Calculated properties

Within HSE12s, Heusler Cu2InSc (Fm-3m) is found to have a calculated band gap of 0.00 eV. Within SCAN+rVV10, rock-salt CaO (Fm-3m) (at 8 GPa) is found to have a volume of 12.9 Å³/atom. In experiments on CaO (Fm-3m) at ambient pressure, the volume is 13.97 Å³/atom (293 K, diffraction). Within PET-OMat-S (machine-learned potential), VPtGe (P21/m) is found to have a volume of 14.8 Å³/atom. Within HISS, AsFeTe (P21/c) (-3% uniaxial strain along [010]) is found to have a calculated smallest direct gap of 1.807 eV, an energy relative to the unstrained cell of 13.31 meV/atom and a uniaxial stress, positive in tension of -8.347 GPa. AlAs3In2 (Imm2) was studied in hybrid DFT (HSE06), where its calculated smallest direct gap equals 1.098 eV. Within hybrid DFT (HSE06), tin triphosphide (Pmm2) is found to have a volume of 18.9 Å³/atom. Experimentally, SnP3 (R-3m) has a volume of 20.65 Å³/atom (diffraction). Within DFT (r2SCAN), rock-salt BaTe (Fm-3m) is found to have a calculated smallest direct gap of 2.358 eV. Within DFT-PBEsol, BGa2InP4 (R3m) (-0.5% biaxial strain in the (0001) plane) is found to have a lowest optical phonon at the zone centre (negative if imaginary) of 48.80 cm⁻¹. AsCa2Cs2Sb (P4mm) was studied in DFT (LDA), where its calculated band gap equals 1.35 eV. Au3Ru (Cmmm) was studied in hybrid DFT (HSE06), where its calculated band gap equals 0.00 eV. Within DFT-PBEsol, CuLiPt2 (Pmmm) is found to have a bulk modulus of 159 GPa. Within HISS, CoMo4P (I422) is found to have a density of states within about 0.2 eV of the Fermi level of 0.512 states/eV per atom. CaMg6Sc (P-6m2) (on the lattice of CaMg6Y) was studied in DFT (r2SCAN), where its density of states within about 0.2 eV of the Fermi level equals 0.738 states/eV per atom. ordered GaP0.875As0.125 (F-43m) was studied in GFN1-xTB (tight binding), where its volume equals 22.7 Å³/atom. Within GFN1-xTB (tight binding), boron monophosphide (Fmm2) is found to have a volume of 16.0 Å³/atom. When BP (F-43m) is measured, the volume is 11.77 Å³/atom (diffraction). Within hybrid DFT (HSE06), Cl4Co4OS3 (P3m1) (on the lattice of Ir4S3OCl4) is found to have a calculated band gap of 1.83 eV. Al3PdTi2 (R-3m) (on the lattice of Zr2PdAl3) was studied in PBEsol+SOC, where its net moment equals 0.31 μB/atom. Within DFT-PBEsol, gold diantimonide (Pnnm) (on the lattice of PdSb2) (remark: without LO-TO splitting) is found to have a top optical phonon of 197 cm-1. Within EAM (force field), Cu4Ni (I4/m) (-1.2% biaxial strain in the (001) plane) is found to have a lowest optical phonon at the zone centre (negative if imaginary) of 159.2 cm⁻¹. Within r2SCAN+D3(BJ), silicon(IV) sulfide (Ibam) (at 6 GPa) is found to have a lowest optical phonon at the zone centre (negative if imaginary) of 145.1 cm⁻¹. AgHfY (P21/m) was studied in DFT-PBEsol, where its volume equals 22.4 Å³/atom. SbTe5 (P2/m) was studied in DFT (r2SCAN), where its lowest optical phonon at the zone centre (negative if imaginary) equals -40.36 cm⁻¹. Within DFT-PBEsol, FrI2K (R-3m) (remark: without LO-TO splitting) is found to have a top optical phonon of 103 cm-1. Rh3W (P63/mmc) was studied in BEEF-vdW, where its density of states within about 0.2 eV of the Fermi level equals 0.819 states/eV per atom.